{"formula": "GeSSe", "sg": "I212121, no. 24", "xc": "GLLB-SC", "remark": "doubtful", "hole mass (harmonic mean over directions) [m_e]": 0.639}
{"formula": "BeCd2O3", "sg": "Imm2, no. 44", "case": "-2.4% biaxial (001) strain at constant perpendicular cell length", "xc": "DFT-HSE06", "computed band gap [eV]": 2.01}
{"formula": "HfTaTi3Ir", "sg": "R3m", "xc": "DFT-HSE06", "computed band gap [eV]": 0.00}
{"formula": "SrCO3 (strontium carbonate)", "sg": "R3m, no. 160", "case": "+1.5% uniaxial strain parallel to [0001]", "measured": "unstrained SrCO3 (Pnma): volume 12.95 Å³/atom (diffraction)", "xc": "DFT (LDA)", "volume [Å³/atom]": 12.1}